{"formula": "C14 Laves phase Fe2Ta", "xc": "SevenNet-l3i5 (machine-learned potential)", "volume [Å³ per atom]": 13}
{"formula": "monoclinic InGaO3", "sg": "Cm", "case": "-2.4% uniaxial strain along [010]", "xc": "DFT (PBE)", "volume [Å³ per atom]": 13, "experiment": "unstrained InGaO3 (P63/mmc): volume 11.42 Å³/atom (diffraction)"}
{"formula": "rhombohedral Bi8Te9", "sg": "R-3m", "xc": "rVV10", "volume [Å³ per atom]": 36, "experiment": "volume 34.02 Å³/atom (diffraction)"}
{"formula": "Co2NiGe", "sg": "Fm-3m", "xc": "DFT (PBEsol)", "volume [Å³ per atom]": 11}
{"formula": "tetragonal ordered Sc0.5Ga0.5N", "sg": "P-4m2", "case": "+4.5% uniaxial strain along [100]", "xc": "revPBE", "volume [Å³ per atom]": 14}
{"formula": "trigonal Ti2V3MoN6", "sg": "P3m1", "case": "at 15 GPa", "xc": "MACE-MPA-0 (machine-learned potential)", "volume [Å³ per atom]": 9}
{"formula": "orthorhombic Ru3Co", "sg": "Pmm2", "xc": "r2SCAN meta-GGA", "volume [Å³ per atom]": 13}
{"formula": "In3GaO6", "sg": "R3", "case": "+2.4% biaxial strain in the (0001) plane", "xc": "r²SCAN+D3(BJ)", "volume [Å³ per atom]": 12}
{"formula": "Pt5S7Se3", "sg": "P3m1", "case": "-1.6% uniaxial strain along [1-100]", "xc": "rev-vdW-DF2", "volume [Å³ per atom]": 19}
{"formula": "In2CTe", "sg": "R3m", "case": "+2% biaxial strain in the (0001) plane", "xc": "PET-MAD-S 1.6 (machine-learned potential)", "volume [Å³ per atom]": 26}
{"formula": "monoclinic ordered W1.5Mo0.5IrCu", "sg": "Pm", "case": "-1.5% biaxial strain in the (010) plane", "xc": "DFT (PBEsol)", "volume [Å³ per atom]": 14}
{"formula": "rhombohedral BiSb3Se3Te3", "sg": "R3m", "case": "-1.5% biaxial strain in the (001) plane", "xc": "rev-vdW-DF2", "volume [Å³ per atom]": 30}
{"formula": "tetragonal SnCSi6", "sg": "P-42m", "case": "+0.75% uniaxial strain along [001]", "xc": "DFT-LDA", "volume [Å³ per atom]": 18}
{"formula": "tetragonal Hf2ZrSiO8", "sg": "P-4m2", "xc": "MACE-MPA-0 (machine-learned potential)", "volume [Å³ per atom]": 11}
{"formula": "monoclinic ordered Hf0.5Ti0.5N", "sg": "C2", "case": "+2.4% biaxial strain in the (001) plane", "xc": "PET-MAD-S 1.6 (machine-learned potential)", "volume [Å³ per atom]": 11}
{"formula": "trigonal AlMoN2", "sg": "P-3m1", "xc": "revTPSS", "volume [Å³ per atom]": 9}
{"formula": "tetragonal TiTaO4", "sg": "I-4m2", "xc": "DFT (PBE)", "volume [Å³ per atom]": 13}
{"formula": "orthorhombic CdHg2Te3", "sg": "Imm2", "case": "-2.4% biaxial strain in the (001) plane", "xc": "DFT (PBEsol)", "volume [Å³ per atom]": 34}
{"formula": "Hf2ZrTiS8", "sg": "P-42m", "xc": "DFT (PBE)", "volume [Å³ per atom]": 20}
{"formula": "rock-salt KF", "case": "+1.6% biaxial strain in the (001) plane", "xc": "r2SCAN meta-GGA", "volume [Å³ per atom]": 19, "experiment": "unstrained KF (Fm-3m): volume 19.11 Å³/atom (diffraction)"}
{"formula": "trigonal Ga3AsSb2", "sg": "P3m1", "case": "+3.6% uniaxial strain along [1-100]", "xc": "DFT-LDA", "volume [Å³ per atom]": 26}
{"formula": "tetragonal ordered Hf0.5Ti0.5O2", "sg": "I-4m2", "xc": "r2SCAN meta-GGA", "volume [Å³ per atom]": 13}
{"formula": "cubic MoAu7", "sg": "Im-3m", "xc": "DFT (PBE)", "volume [Å³ per atom]": 18}
{"formula": "β-MnB", "case": "+2% uniaxial strain along [100]", "xc": "PET-OMat-S (machine-learned potential)", "volume [Å³ per atom]": 8, "experiment": "unstrained MnB (Pnma): volume 8.58 Å³/atom (diffraction)"}
{"formula": "rhombohedral GePbCSn", "sg": "R3m", "xc": "rev-vdW-DF2", "volume [Å³ per atom]": 24}
{"formula": "rhombohedral PbZnTe2", "sg": "R-3m", "xc": "DFT (PBE)", "volume [Å³ per atom]": 29}
{"formula": "trigonal LaLuO3", "sg": "P3m1", "case": "-1.2% biaxial strain in the (0001) plane", "xc": "MACE-MPA-0 (machine-learned potential)", "volume [Å³ per atom]": 14}
{"formula": "tetragonal Cd2HgTe3", "sg": "I-4m2", "case": "-2.4% biaxial strain in the (001) plane", "xc": "PET-OMAD-S (machine-learned potential)", "volume [Å³ per atom]": 34}
{"formula": "orthorhombic Co2PtNi", "sg": "Cmmm", "xc": "DFT (PBEsol)", "volume [Å³ per atom]": 12}
{"formula": "trigonal WTi3Se5TeS2", "sg": "P3m1", "xc": "rVV10", "volume [Å³ per atom]": 22}
{"formula": "orthorhombic InB3N2As2", "sg": "Pmm2", "xc": "DFT-LDA", "volume [Å³ per atom]": 14}
{"formula": "tetragonal FeAg", "sg": "P4/mmm", "xc": "WC", "volume [Å³ per atom]": 14}